WSi (P4/nmm) by LDA → density of electronic states g(E) within roughly 0.2 eV on either side of the Fermi level 0.240 states/eV per atom, mean Fermi velocity ⟨vF⟩ 5.001 10⁵ m/s
GeSi3 (Cc), +1.5% uniaxial strain along [100] by r²SCAN → density of electronic states g(E) within roughly 0.2 eV on either side of the Fermi level 0.054 states/eV per atom, strain-induced change in total energy 2.165 meV atom⁻¹, uniaxial tensile stress (negative in compression) 2.443 GPa
RuPb₂ (I4/mcm), under 6 GPa by rev-vdW-DF2 → density of electronic states g(E) within roughly 0.2 eV on either side of the Fermi level 0.858 states/eV per atom
NiAu₂CuSn₂ (Immm), +2.25% [001] uniaxial strain, lateral dimensions fixed by r2SCAN+SOC → density of electronic states g(E) within roughly 0.2 eV on either side of the Fermi level 0.415 states/eV per atom
Sc₂SiAl (Pmma) by BEEF-vdW → density of electronic states g(E) within roughly 0.2 eV on either side of the Fermi level 0.785 states/eV per atom
body-centered cubic Mo, biaxially strained by +0.8% in the (111) plane by revTPSS → density of electronic states g(E) within roughly 0.2 eV on either side of the Fermi level 0.605 states/eV per atom, mean Fermi velocity ⟨vF⟩ 7.954 10⁵ m/s, isotropically averaged Drude plasma energy 8.532 eV, Drude plasma frequency for light polarized in the basal plane 8.533 eV, ωp ∥ c 8.530 eV, mean ρ0 × λ over crystal directions 6.145 10⁻¹⁶ Ω m² [experiment: Mo (Im-3m): product of resistivity and mean free path 6.2 10⁻¹⁶ Ω m² (film, 295 K, by Fuchs' model, Fuchs-Sondheimer fit of resistivity against thickness); unstrained Mo (Im-3m): plasma energy 7.5 eV, plasma energy 7.2 eV (295 K, Drude fit), plasma energy 7.46 eV (Drude fit by eye to infrared optical constants)]
TiW₃ (Cmcm) by HSE06 → density of electronic states g(E) within roughly 0.2 eV on either side of the Fermi level 0.771 states/eV per atom
Hf₂VPt (P4/mmm) by OFR2 → density of electronic states g(E) within roughly 0.2 eV on either side of the Fermi level 0.995 states/eV per atom, mean Fermi velocity ⟨vF⟩ 3.631 10⁵ m/s
Tl₂S (P-3m1), with the lattice vectors of Tl₂Se by GGA-PBEsol → density of electronic states g(E) within roughly 0.2 eV on either side of the Fermi level 0.027 states/eV per atom
Ga3SbNAs3 (Pmm2), on the lattice of Ga3AlNAs3 by BLYP → density of electronic states g(E) within roughly 0.2 eV on either side of the Fermi level 0.378 states/eV per atom
Ti₂CdN (Cmcm), with the lattice vectors of Zr₂CdN by r2SCAN+rVV10 → density of electronic states g(E) within roughly 0.2 eV on either side of the Fermi level 0.724 states/eV per atom
BaSr₂MgO (P4/mmm) by OFR2 → density of electronic states g(E) within roughly 0.2 eV on either side of the Fermi level 0.649 states/eV per atom
ZrGeSb (P4/nmm), uniaxial strain ε = +2% along [001] by OFR2 → density of electronic states g(E) within roughly 0.2 eV on either side of the Fermi level 0.336 states/eV per atom, strain-induced change in total energy 4.192 meV atom⁻¹, uniaxial tensile stress (negative in compression) 3.598 GPa
TiMnTe₄ (P-3m1), [11-20], [0001] shear strain component = +1.5% by HSE06 → density of electronic states g(E) within roughly 0.2 eV on either side of the Fermi level 0.379 states/eV per atom, spin polarization around the Fermi energy 69.89 %, largest local spin magnetic moment μ_spin 3.984 μB
IrPtCuGa (F-43m) by HSEsol+SOC → density of electronic states g(E) within roughly 0.2 eV on either side of the Fermi level 0.265 states/eV per atom, mean Fermi velocity ⟨vF⟩ 7.775 10⁵ m/s
Sn₂ZrS₃Te₃ (P3m1) by LDA (VWN) → density of electronic states g(E) within roughly 0.2 eV on either side of the Fermi level 0.288 states/eV per atom